compound; symmetry; system; observed; functional; remark; result
ordered SnPbS0.5Se1.5; Pm; -; -; LDA; -; electron effective mass m* 0.18 m_0
ScBiFe2O6; R3; spin polarization neglected; -; PBE; -; density of states within about 0.2 eV of the Fermi energy 0.940 states/eV per atom
RbAgO; I4/mmm; I-4m2 symmetry prior to optimization; -; PBE; -; total-energy difference E − E_I4/mmm 0.00 meV atom⁻¹
LaFe3Si2; P6/mmm; in the ferromagnetic phase; -; PBE; doubtful; unit-cell parameter c 3.659 angstrom
Fe3Pt6Ni2Ag; C2/m; -; -; PBE; -; magnetic moment 1.12 Bohr magnetons per atom
cassiterite (stannic oxide); -; -; volume 11.97 Å³/atom (diffraction); PET-OMAD-S (machine-learned potential); -; cell volume per atom 12.2 A^3/atom
ZrTi2VSi4; Pmmm; -; -; PET-OMat-S (machine-learned potential); -; formation energy from the elements -0.44 eV atom⁻¹
LaYTi2O6; Pm; on the lattice of LaYSc2O6; -; SCAN; -; magnetic moment 0.20 Bohr magnetons per atom
Ti3TaNb4Ru8; P4mm; pressure: 16 GPa; -; r2SCAN; -; density of states within about 0.4 eV of the Fermi energy 0.687 states/eV per atom
ordered InP0.5As0.5; Cm; -; -; PBE; -; formation energy from the elements -0.23 eV atom⁻¹
ScYGa2O6; R32; at 4.5 GPa; -; PBEsol; -; "lattice constant a 5.323 angstrom; unit-cell parameter c 12.68 angstrom; crystallographic density Dx 5.910 g/cm3; ⟨dNN⟩ 1.975 angstrom; average nearest-neighbor distance at the 6-coordinate Ga site 1.951 angstrom"
Ba2ZrPbO6; P4/mmm; uniaxially strained by -1% along [001]; -; PBEsol; -; "strain energy 1.147 meV atom⁻¹; uniaxial stress σ (positive in tension) -2.516 GPa"
Hf6CoNi3Si6; Cm; -; -; PW91; doubtful: it includes the strain energy of another functional's geometry; formation energy from the elements -0.84 eV atom⁻¹
AgCu2Al3; P2/m; -; -; r2SCAN; -; "shortest Ag–X distance (X in the first shell) 2.652 angstrom; first-shell Ag bond distance (max.) 2.836 angstrom"
ZnNi3O4; R-3m; biaxially strained by +2% in the (0001) plane; -; PBE; -; magnetic moment 0.00 Bohr magnetons per atom
cubic double perovskite Ba2YBiO6; -; -; -; PBEsol; -; calculated minimum direct band gap 2.362 eV
ilmenite-type MnNiO3; R-3; -; -; PBEsol; -; cell volume per atom 9.1 A^3/atom
MnCoSb2As2; Pm; pressure: 8 GPa; -; PBEsol; -; magnetic moment 0.12 Bohr magnetons per atom
CsCl-type ZnLa; -; -; volume 26.37 Å³/atom (diffraction); PET-OMat-S (machine-learned potential); -; cell volume per atom 26.6 A^3/atom
Fe2CoNi; Cmcm; -; -; PBEsol; -; formation energy from the elements 0.02 eV atom⁻¹
CuFeAsO4; Pnma; -; -; PBE+U; -; formation energy from the elements -1.39 eV atom⁻¹
ordered Ge0.9Si0.1; I-4m2; -; -; LDA; -; lowest optical phonon frequency at Γ (imaginary shown as negative) 58.90 cm⁻¹
LiBaLaTeO6; F-43m; -; -; PBE; -; calculated minimum direct band gap 3.054 eV
octalithium plumbate; R-3; strained +2.25% in shear between [1-100] and [0001]; -; GLLB-SC; -; electron effective mass m* 0.84 m_0
ordered Zr0.5Hf0.5O2; P-4m2; -; -; PBEsol; -; "lattice constant a 3.576 angstrom; unit-cell parameter c 5.172 angstrom; crystallographic density Dx 8.380 g/cm3; ⟨dNN⟩ 2.067 angstrom"
VTe2; -; sheet, +2% biaxial strain in its plane; -; r2SCAN; -; work function 5.18 eV
hexagonal cadmium telluride; P63mc; -; "CdTe (F-43m): shear modulus 14.2 GPa; CdTe (cubic, F-43m): Young's modulus 36.52 GPa"; PBEsol; -; "Voigt–Reuss–Hill shear modulus 14.10 GPa; Young's modulus (Voigt–Reuss–Hill average) 38.05 GPa; elastic stiffness c11 61.85 GPa; elastic stiffness c12 34.70 GPa; elastic stiffness c13 28.17 GPa"
2H-WSe2; P63/mmc; +4.5% biaxial strain in the (0001) plane; unstrained WSe2 (P63/mmc): smallest direct gap 1.62 eV (spectroscopic ellipsometry); rSCAN; -; calculated minimum direct band gap 1.181 eV
MgZnGe2O6; R3; -; -; PBEsol; -; lowest optical phonon frequency at Γ (imaginary shown as negative) 130.7 cm⁻¹
HgZn2SeTe2; P3m1; biaxially strained by +4.5% in the (10-10) plane; -; Stillinger-Weber (force field); -; cell volume per atom 29.5 A^3/atom
KLaPdO3; C2/m; under biaxial strain of +1.6% in the (010) plane, other dimensions fixed; -; SevenNet-l3i5 (machine-learned potential); -; "strain energy 3.621 meV atom⁻¹; average in-plane normal stress (+ tensile, − compressive) 2.091 GPa"
Sc2TiBiO6; R3; biaxially strained by +1.6% in the (11-20) plane; -; MACE-MPA-0 (machine-learned potential); -; cell volume per atom 12.9 A^3/atom